According to WC, face-centered cubic molybdenum has a density of states within about 0.2 eV of the Fermi energy of 1.250 states/eV per atom and a Fermi-surface average of vF of 5.510 10⁵ m/s.
According to DFT (PBEsol), hexagonal barium metatitanate has a lowest optical-branch frequency at the BZ center (negative for an imaginary mode) of -94.71 1/cm.
According to MACE-MPA-0 (machine-learned potential), HfCu3TlSe4 (P-43m, #215) has a mean atomic volume of 27.3 Å^3/atom.
According to DFT (LDA), ordered PbHf0.5Zr0.5O3 (P4/mmm, #123) has an E_f of -2.84 eV atom⁻¹.
At the rev-vdW-DF2 level, SnGe7S2Se6 (Pm) shows an E_f of -0.31 eV atom⁻¹.
At the DFT (PBE) level, a two-dimensional crystal of ordered ZrTe1.5Se0.5 shows an average nearest-neighbor distance of 2.800 Å, a separation of the outermost nuclei along the surface normal of 3.656 Å, a cell parameter a of 3.917 Å, a unit cell dimension b of 6.800 Å and an average distance from the Zr site to its 6 nearest neighbors of 2.859 Å.
According to DFT (r2SCAN), Sn2MgPb2Te5 (P4mm, #99) has a density of 6.903 g/cm^3, an average nearest-neighbor distance of 3.112 Å, a cell parameter a of 4.441 Å, a c-axis length of 16.03 Å and an average distance from the Mg site to its 6 nearest neighbors of 3.119 Å.
At the DFT (LDA) level, MoO3 (Cmcm) shows a mean atomic volume of 11.8 Å^3/atom. In experiments on MoO3 (Pnma), the volume is 12.69 Å³/atom (diffraction).